Computed values

At the PBEsol level, PtRuNiSi₃ (Pm, monoclinic) shows an E_f of -0.60 eV/atom.
According to r²SCAN+rVV10, Ta₂W₂Cu (I4/mmm, tetragonal) (remark: doubtful: it includes the strain energy of another functional's geometry) has an E_f of 0.07 eV/atom.
At the r2SCAN level, D03 Cu₃Al (+1% strain along [111], no Poisson relaxation) shows a calculated bandgap of 0.00 eV.
At the r2SCAN level, ReSTe (F4̄3m, cubic) (+3% (111) biaxial strain) shows a unit-cell parameter a of 10.28 Å, a D_calc of 8.466 g cm⁻³, a mean nearest-neighbor separation of 2.502 Å, a shortest center-to-vertex distance in the Re coordination polyhedron of 2.331 Å, a longest Re–X distance (X = first-shell neighbor) of 2.336 Å and a lattice strain perpendicular to the (111) planes of -1.722 %. As measured, unstrained ReSTe (F-43m) has a = 10.057 Å (diffraction).
According to r²SCAN+rVV10, Ta₅WFe₄ (P4/mmm, tetragonal) (at a pressure of 3 GPa) has a net spin moment of 0.40 μ_B/atom.
At the OFR2 level, MnRh₃Ga₂ (P3̄m1, trigonal) (spin-parallel state) shows a net spin moment of 0.74 μ_B/atom.
At the PBEsol level, CdNiO₂ (Pmmm, orthorhombic) shows a maximum local spin moment of 1.397 μB.
At the PBEsol level, RhCo₂Ru₂Al₅ (P4/mmm, tetragonal) shows a V/N of 12.4 Å3/atom.
At the PBEsol level, HfPd₂In (P4/mmm, tetragonal) (under uniaxial strain of -0.75% in the [100] direction) (remark: without LO-TO splitting) shows a highest Γ-point phonon frequency of 164 1/cm.
At the PBEsol level, YAlB2O6 (R-3) shows an E_f of -3.00 eV/atom.
According to r2SCAN, Fe₃PdNi₁₂ (P4/mmm, tetragonal) has a net spin moment of 1.13 μ_B/atom.
According to PBEsol, Ba₃Gd₂Se₆ (I4/mmm, tetragonal) (constrained to the Ba₃Lu₂Se₆ lattice) has a mean nearest-neighbor separation of 2.799 Å and an average Gd-site bond length (5 nearest neighbors) of 2.684 Å.
According to EV93, Bi₂Se₂Te (R3m, rhombohedral) has a calculated direct band gap of 0.698 eV. As measured, Bi2Se2Te (alloy, R-3m) has a band gap of 0.25 eV (ARPES at 10-80 K).
At the r²SCAN+D3(BJ)-ATM level, CdHfN₂ (P3m1, trigonal) shows an electron effective mass of 0.23 m0.
According to SOGGA, MgRh₄ZnGa₂ (P4/mmm, tetragonal) (P4/mmm-ordered, unlike-pair fraction 33%) has a mean density of states in a window of roughly ±0.4 eV centred on E_F of 0.322 states/eV per atom.
At the r²SCAN+D3(BJ) level, C₁₀H₃Br₂Cl₂IN₂ (P1, triclinic) (at a pressure of 1 GPa) shows a calculated bandgap of 3.20 eV.
According to r2SCAN, ZrHfCu (I4mm) has a mean density of states in a window of roughly ±0.2 eV centred on E_F of 0.504 states/eV per atom, an avg. Fermi velocity v_F of 3.863 10⁵ m/s and an energy relative to the P4/nmm phase of -2.59 meV/atom.
At the TM level, InGaSTe (R3m, rhombohedral) (remark: doubtful: it includes the strain energy of another functional's geometry) shows an E_f of -0.42 eV/atom.
According to HSE06, tin dioxide (SnO₂) (P3̄m1, trigonal) has a calculated bandgap of 3.53 eV. Experimentally, SnO2 (phase not stated) has a band gap of 3.5 eV (before swift heavy ion irradiation).
At the r2SCAN level, Ti₂Co₃NiSiGe₃ (P1, triclinic) (under uniaxial strain of +1% in the [100] direction) shows a V/N of 13.5 Å3/atom.
According to PBEsol, hcp chromium has a mean density of states in a window of roughly ±0.2 eV centred on E_F of 1.520 states/eV per atom, an avg. Fermi velocity v_F of 3.300 10⁵ m/s and an energy relative to bcc of 419.6 meV/atom.
At the rSCAN level, Sc4SbTeSeS (P2/m) shows a mean density of states in a window of roughly ±0.2 eV centred on E_F of 0.487 states/eV per atom.
According to r²SCAN+rVV10+SOC, C6H6INO (P21) (at 1.5 GPa) (remark: doubtful: the cell may not be fully relaxed) has an electron effective mass of 3.99 m0.
At the MACE-MPA-0 (machine-learned potential) level, SbSeO (I4/mmm, tetragonal) shows a lowest ω_opt(Γ) (< 0 if imaginary) of -66.63 1/cm.